{"compound": "Mn6PbGe", "space_group": "P4/mmm", "method": "PBE", "remark": "not the ground state", "magnetization M [μB per atom]": 1.77}
{"compound": "niobium pentoxide", "space_group": "I4/mmm", "system": "at 2 GPa", "method": "HSE06@PBE", "theoretical VBM–CBM gap [eV]": 2.95, "expt.": "Nb2O5 (amorphous) at ambient pressure: band gap 3.4 eV"}
{"compound": "V2HF", "space_group": "P-4m2", "system": "on the lattice of Ti2HF", "method": "PBE", "remark": "doubtful", "highest spin magnetic moment among all atomic sites [μB]": 0.858}
{"compound": "In2PI", "space_group": "P3m1", "system": "-0.8% biaxial strain in the (0001) plane", "method": "PBE+D3(BJ)", "unit-cell parameter a [Å]": 4.059, "lattice parameter c [Å]": 23.86, "crystallographic density Dx [g cm⁻³]": 5.672, "mean nearest-neighbor separation [Å]": 2.854, "smallest first-neighbour distance of iodine [Å]": 3.063, "longest I–X distance (X = first-shell neighbor) [Å]": 3.168}
{"compound": "InHgAsS3", "space_group": "Cc", "system": "+1.5% biaxial strain in the (001) plane, other dimensions held", "method": "PBE", "remark": "doubtful", "me* [mₑ]": 0.56}
{"compound": "rock-salt lead selenide", "system": "+0.8% biaxial strain in the (001) plane", "method": "GFN1-xTB (tight binding)", "elastic strain energy [meV/atom]": 2.959, "direction-averaged in-plane stress σip (positive for tension) [GPa]": 2.217}
{"compound": "gallium-I", "method": "r2SCAN+rVV10", "theoretical VBM–CBM gap [eV]": 0.00, "expt.": "band gap 0 eV (a metal, no gap)"}
{"compound": "YLuO3", "space_group": "P3m1", "system": "+2.4% biaxial strain in the (0001) plane", "method": "revTPSS", "cell volume per atom [Å³ per atom]": 13.2}
{"compound": "CaAl2HfO6", "space_group": "R32", "system": "at 7.5 GPa", "method": "r2SCAN", "unit-cell parameter a [Å]": 5.146, "lattice parameter c [Å]": 12.33, "crystallographic density Dx [g cm⁻³]": 6.493, "mean nearest-neighbor separation [Å]": 1.909, "smallest first-neighbour distance of oxygen [Å]": 1.830, "longest O–X distance (X = first-shell neighbor) [Å]": 2.026}
{"compound": "Fe2CoNi", "space_group": "P4/mmm", "system": "-1.5% uniaxial strain along [100]", "method": "rev-vdW-DF2", "remark": "doubtful: it includes the strain energy of another functional's geometry", "elastic strain energy [meV/atom]": 1.465}
{"compound": "PtPdSi2", "space_group": "Pmn21", "system": "-1.6% biaxial strain in the (001) plane", "method": "PET-OMat-S (machine-learned potential)", "cell volume per atom [Å³ per atom]": 15.0}
{"compound": "Ta3NbSe16I2", "space_group": "F222", "system": "+2% uniaxial strain along [001]", "method": "PBEsol", "unit-cell parameter a [Å]": 12.75, "cell length b [Å]": 13.25, "lattice parameter c [Å]": 13.64, "crystallographic density Dx [g cm⁻³]": 6.202, "mean nearest-neighbor separation [Å]": 2.523, "smallest first-neighbour distance of tantalum [Å]": 2.581}